First-principles data

When Ti4AuAg (P4/mmm) is calculated with vdW-DF3-opt1, the volume is 16.7 Å³/atom.
We ran PBEsol on Rb₃NaAuICl₂ (Pm) and found that its volume is 35.9 Å³/atom.
We ran PBEsol on GeTiO4 (Cc) and found that its volume is 21.1 Å³/atom.
When Cu₂SnSb (R3m) is calculated with MACE-MPA-0 (machine-learned potential), the volume is 20.6 Å³/atom.
We ran PBEsol on Mg₂SiO₄ (Fddd) and found that its volume is 10.5 Å³/atom. As measured, Mg2SiO4 (Pnma) has a volume of 10.37 Å³/atom (diffraction).
When PtSSe (P3m1) is calculated with HSE06+D3(BJ) (remark: doubtful: it relaxed to a cell whose proportions differ from the given one's by over 8%), the volume is 17.9 Å³/atom.
When CsRbAuBi (Ama2) is calculated with PBEsol, the volume is 40.4 Å³/atom.
When Cu₂HgPbS₂Se₂ (Fmm2) is calculated with PBEsol, the volume is 23.2 Å³/atom.